First-principles data

YFeNi4Se8 (F-43m); GGA-PBE; volume: 20.7 Å³/atom
MnP-type NiSi (Pnma); PET-OMat-S (machine-learned potential); volume: 12.1 Å³/atom; vs lab value: volume 12.10 Å³/atom (diffraction)
HfNb5CN5 (P3m1), at 12 GPa; r²SCAN; volume: 10.6 Å³/atom
lacunar spinel V4GaS8 (F-43m); SevenNet-0 (machine-learned potential); volume: 17.8 Å³/atom; vs lab value: volume 17.34 Å³/atom (diffraction)
Pb7Bi4Se13 (C2/m); GGA-PBEsol; volume: 28.5 Å³/atom; vs lab value: volume 28.43 Å³/atom (100 K, diffraction)
Ta2O5 (C2/m), -0.8% uniaxial strain along [010]; PET-MAD-S 1.6 (machine-learned potential); volume: 17.4 Å³/atom; vs lab value: unstrained Ta2O5 (Pmmm): volume 12.73 Å³/atom (diffraction)
LaYTe3 (P3m1); LDA; volume: 33.2 Å³/atom
Li8VO6 (R-3), -2% biaxial strain parallel to (0001); SevenNet-0 (machine-learned potential); volume: 8.3 Å³/atom